First-principles data

GaAl2P3 (space group Cmc21), (010) slab, 10.0 Å thick layer
functional: hybrid DFT (HSE06)
electron affinity (EA): 3.5 eV

orthorhombic CaZrO3, (001) slab, 8.3 Å thick layer
functional: MS1
electron affinity (EA): 1.7 eV

BaSnS3 (space group Pnma), (001) surface, 7.3 Å film
functional: DFT (r2SCAN)
electron affinity (EA): 3.4 eV

InGa3AsSb3 (space group R3m), (11-20) slab, 10.8 Å thick layer
functional: HISS
remark: doubtful: this k-mesh is coarse for a metal
electron affinity (EA): 3.9 eV

BeZnTe2 (space group Pmc21), (010) slab, 21.4 Å thick layer
functional: r²SCAN+rVV10
electron affinity (EA): 3.2 eV

CaYAgS3 (space group P21/m), (100) slab, 14.6 Å thick layer
functional: DFT (r2SCAN)
electron affinity (EA): 4.3 eV

GaSF (space group Pnnm), freestanding sheet, 2L
functional: DFT (r2SCAN)
electron affinity (EA): 4.7 eV

ZrSe2 (space group R-3m), freestanding sheet, 1-layer slab
functional: r²SCAN+D3(BJ)-ATM
electron affinity (EA): 5.1 eV
experimental value: ZrSe2 (P-3m1): electron affinity = 5.02 eV ((001) face, photoemission threshold minus known band gap)

LaLuO3 (space group P3m1), (11-20) surface, 7.5 Å film
functional: DFT (PBEsol)
electron affinity (EA): 1.4 eV

Nb2Mo3S7Se3 (space group Cm), freestanding sheet, 1-layer slab
functional: r²SCAN+rVV10
remark: doubtful
electron affinity (EA): 5.9 eV

NaBC (space group P63/mmc), (11-20) surface, 5.6 Å film
functional: HISS
electron affinity (EA): 1.4 eV

MgBiO3 (space group R-3), (11-20) slab, 8.4 Å thick layer
functional: hybrid DFT (HSE06)
electron affinity (EA): 4.5 eV

MgZn2O3 (space group P-3m1), (10-10) slab, 10.4 Å thick layer
functional: AM05
electron affinity (EA): 4.7 eV

CaPtH4 (space group Immm), (001) slab, 10.2 Å thick layer
functional: DFT (r2SCAN)
electron affinity (EA): 4.4 eV

WSTe (space group Pmma), sheet, 3 layers
functional: HSE06+D3
electron affinity (EA): 3.7 eV

Al3B2As5 (space group Imm2), (100) slab, 7.4 Å thick layer
functional: PBEsol+D3
electron affinity (EA): 4.6 eV

AlOCl, neutral V(Cl) center in a sheet, 24-atom host supercell
functional: DFT-LDA
remark: doubtful
electron affinity (EA): 5.0 eV

Hg3ZnTe4 (space group I-42m), (100) slab, 6.4 Å thick layer
functional: r²SCAN+D3(BJ)-ATM
remark: doubtful: the cells may differ in a second way, such as a distortion that only some of them made, so their differences needn't come from the stated change
electron affinity (EA): 4.2 eV

MoSSe (space group Pnnm), freestanding sheet, 3L
functional: DFT-LDA
electron affinity (EA): 4.3 eV

Sr2PbO4-type Mn2GeO4, (010) slab, 4.6 Å thick layer
functional: hybrid DFT (HSE06)
remark: not the ground state
electron affinity (EA): 3.1 eV

RhPoBr (space group C2/m), sheet, 2 layers
functional: BEEF-vdW
electron affinity (EA): 4.4 eV

PbO2 (space group Pnnm), (010) slab, 12.5 Å thick layer
functional: DFT (PBEsol)
electron affinity (EA): 7.4 eV

InAl3As4 (space group P3m1), (11-20) surface, 6.1 Å film
functional: DFT-LDA
electron affinity (EA): 4.5 eV

CuBiS2 (space group Fdd2), (100) slab, 7.6 Å thick layer
functional: DFT-LDA
electron affinity (EA): 3.6 eV

Zr3TiS8, freestanding sheet
functional: hybrid DFT (HSE06)
electron affinity (EA): 5.4 eV

Fr2ScInCl6 (space group Fm-3m), (110) slab, 11.6 Å thick layer
functional: hybrid DFT (HSE06)
electron affinity (EA): 2.8 eV

Cu2GeS3 (space group Imm2), (100) surface, 3.7 Å film
functional: r²SCAN+SOC
electron affinity (EA): 4.0 eV

BaPdO3 (space group C2/m), (100) slab, 9.7 Å thick layer
functional: DFT (PBEsol)
electron affinity (EA): 2.4 eV

BaIn4Ge2 (space group P42/mnm), (001) slab, 4.5 Å thick layer
functional: hybrid DFT (HSE06)
remark: doubtful
electron affinity (EA): 3.5 eV

HgS (space group Pmmn), (100) slab, 8.4 Å thick layer
functional: hybrid DFT (HSE06)
electron affinity (EA): 4.7 eV

Ca2SnO4 (space group Pbam), (100) slab, 5.7 Å thick layer
functional: hybrid DFT (HSE06)
electron affinity (EA): 3.4 eV

InGaAl3P5 (space group R3m), (11-20) slab, 7.8 Å thick layer
functional: LAK
electron affinity (EA): 4.0 eV